Benchmark for CsCuC2 (P42/mmc)

Lattice constant a
- lab: 4.941 Å (X-ray powder diffraction)
- calculated, r2SCAN: 4.906 Å
- calculated, HSE06: 4.955 Å

Lattice constant c
- lab: 9.142 Å (X-ray powder diffraction)
- calculated, r2SCAN: 9.301 Å
- calculated, HSE06: 9.375 Å

Highest zone-center phonon (calculated without LO-TO splitting)
- lab: 1945 cm⁻¹ (powder, Raman)
- calculated, r2SCAN: 1985 cm⁻¹
- calculated, PBEsol: 1953 cm⁻¹
- calculated, r2SCAN+D3(BJ): 1990 cm⁻¹